According to DFT-PBEsol, the (001) surface plane of rutile-type chromium(IV) oxide (5.8 Å film) has an ionization potential of 6.16 eV.

According to PBE0@PBE, a sheet of Ge2CO2 (I-4m2) (3 layers) has an ionization potential of 8.73 eV.

According to PBE+D3(BJ), a sheet of BiSbTe3 (C2/m) (2 layers) has an ionization potential of 4.79 eV.

At the DFT-PBE level, the (001) surface of rock-salt PbSe (Fm-3m) (15.5 Å film) shows an ionization potential of 4.51 eV.

At the DFT (r2SCAN) level, the (11$\bar{2}$0) surface plane of Sc$_2$CSe (R3m, No. 160) (9.5 Å film) shows an ionization potential of 3.82 eV.

At the DFT (r2SCAN) level, a sheet of PbBr2 shows an ionization potential of 7.28 eV.

According to rev-vdW-DF2, the (110) surface plane of zinc-blende ZnS (5.7 Å film) has an ionization potential of 6.16 eV. In the lab, it shows an ionisation energy of 7.5 eV ((110) face, photoemission).

At the hybrid DFT (HSE06) level, a (001) film of TiO2 (about 9 Å thick, with S for the outermost O) shows an ionization potential of 7.95 eV.